DFT results

DFT-r2SCAN predicts that WRuO4 (space group No. 113) has a computed smallest direct gap of 0.235 eV.
DFT-PBE gives the (100) facet of TiSi (space group No. 65) (5.5 Å film) a mean distance to the nearest neighbour of 2.639 Å, a distance between the film's outermost nuclei of 3.688 Å and a shortest distance between two atoms of 2.630 Å.
r2SCAN+rVV10 gives ThNiIn (space group P-62m) (remark: doubtful: it includes the strain energy of another functional's geometry) a formation energy of -0.53 eV per atom.
DFT-r2SCAN gives the (11-20) facet of In2GaSb3 (space group No. 156) (6.8 Å film) an ionization energy of 4.77 eV.
MACE-MPA-0+D3(BJ) (machine-learned potential) predicts that ordered ZnSnSb0.25P1.75 (space group No. 1) has a shear modulus (Hill average) of 30.23 GPa, a Young's modulus (Hill average) of 79.88 GPa, a highest zone-centre vibration of the computed cell of 338.7 cm⁻¹, an energy of mixing from ZnSnSb2 and ZnSnP2 in the I-42d structure of 19.29 meV/atom, a Poisson's ratio (Hill average) of 0.321 and a longitudinal speed of sound in a polycrystal of 4.916 km/s.
DFT (LDA) predicts that the (110) surface of K2NaCl3 (space group I4/mmm) (12.4 Å film) has an electron affinity of 1.92 eV.
DFT-PBE predicts that the (11-20) facet of AgCrSe2 (space group No. 160) (7.5 Å film) has a work function of 4.84 eV.
DFT-PBE gives BaPbNb2O6 (space group P4/mmm) a density of states within about 0.4 eV of the Fermi level of 0.287 states/eV per atom.
DFT-PBEsol predicts that Pd2Ga (space group Pnma) has a volume of 14.3 Å³ per atom. In experiments on Pd2Ga (Pnma), the volume is 14.54 Å³/atom (diffraction).
DFT-r2SCAN predicts that the (11-20) facet of wurtzite Si0.5Ge0.5 (9.9 Å film, hydrogen-capped) has a computed band gap of 1.59 eV. In the lab, Si0.5Ge0.5 (alloy, amorphous) shows an optical gap of 1.45 eV (film, hydrogenated a-Si,Ge:H, about 50 at.% Ge, glow discharge, Tauc plot).
DFT-HSE06 predicts that BaCaRu2O6 (space group Fm-3m) has a magnetic moment of 0.43 μB per atom.
DFT-PBEsol predicts that the (001) facet of TiMoSi4 (space group No. 13) (8.9 Å film) has a mean distance to the nearest neighbour of 2.463 Å, a distance between the film's outermost nuclei of 7.600 Å and a shortest distance between two atoms of 2.396 Å.
PET-OMAD-S+D3(BJ) (machine-learned potential) predicts that TeSe (space group No. 5) (remark: doubtful) has an energy of mixing from Te and Se in the P3121 structure of -18.34 meV/atom.
PET-OMat-S (machine-learned potential) gives the (001) facet of WGeSi (space group No. 63) (7.0 Å film) a surface energy of 1.70 J/m².
DFT-HSE06 predicts that a 2D slab of GeSb2Te4 (space group No. 160) (1 layer) (remark: doubtful) has an electron affinity of 4.12 eV.
PBE0@PBE gives ordered BiSbS0.5Se2.5 (space group No. 6) a computed band gap of 0.83 eV.
DFT (LDA) gives the (11-20) facet of ordered Ge0.5Sn0.5S0.5Te0.5 (space group No. 160) (6.3 Å film) (remark: doubtful: it includes the strain energy of another functional's geometry) a surface energy of 0.47 J/m².
DFT-PBEsol predicts that ordered Mg0.25Cd0.75Se0.5Te0.25S0.25 (space group No. 6) has a mean distance from S to its 4 nearest neighbours of 2.522 Å.
DFT-PBE gives a (010)-cut slab of GaAl2N3 (about 14 Å thick ({110} on the underlying cubic axes)) a computed band gap of 2.34 eV.
DFT-r2SCAN gives the (001) surface of rock-salt PbTe (space group Fm-3m) (9.7 Å film) a surface energy of 0.25 J/m².
PBE+D3(BJ) predicts that a neutral vacant O site (next to 3 Si) in MgSiO3 (space group No. 12) (30-atom cell, from the pure elements) (remark: doubtful: it includes the strain energy of another functional's geometry) has a formation energy of 6.35 eV.
DFT-PBE gives BaAg2SnSe4 (space group I222) a volume of 29.6 Å³ per atom. In the lab, BaAg2SnSe4 (I222) shows a volume of 27.81 Å³/atom (298 K, diffraction).
DFT-r2SCAN predicts that neutral antisite Zn on the Mg sublattice in ordered Mg0.5Zn0.5Ag3 (space group No. 123) (32-atom cell) has a mean outward shift of the defect site's first shell of neighbours of -0.026 Å and a largest shift of a host atom of 0.045 Å.
AM05 predicts that the (010) facet of ordered Ta0.5Nb0.5 (space group No. 65) (9.3 Å film) has a work function of 4.21 eV.
DFT-PBEsol predicts that NbPS (space group No. 71) (remark: doubtful) has a density of states within about 0.4 eV of the Fermi level of 0.518 states/eV per atom.
DFT-PBEsol gives ordered In0.5Ga1.5O3 (space group No. 8) a lattice constant a of 12.60 Å, a lattice constant b of 3.141 Å and a lattice constant c of 5.942 Å.
PBE+D3(BJ) gives HfSn2Se6 (space group No. 12) a formation energy of -0.65 eV per atom.
DFT (LDA) gives a Sb substitutional on S (next to 3 Re) in VReS4 (space group No. 187) (25% Sb) a density of states within about 0.4 eV of the Fermi level of 0.459 states/eV per atom, a net spin moment of the cell of 0.001 μB and a largest spin moment on one atom of 0.001 μB.
DFT (LDA) predicts that the (11-20) surface of Al5P3As2 (space group R3m) (7.9 Å film) has an electron affinity of 4.40 eV.
DFT-PBE predicts that Ag5Pb2O6 (space group P-31m) has a density of states within about 0.4 eV of the Fermi level of 0.117 states/eV per atom.
DFT (LDA) predicts that TaWTe4 (space group No. 187) (remark: doubtful: the average over energy may be far from the value at the Fermi level itself, and can even change the other way) has a density of states within about 0.4 eV of the Fermi level of 0.454 states/eV per atom.
MACE-MPA-0 (machine-learned potential) gives a 2D slab of W2NbReS8 an energy of mixing from WReS4 and WNbS4 as such sheets of -14.02 meV/atom.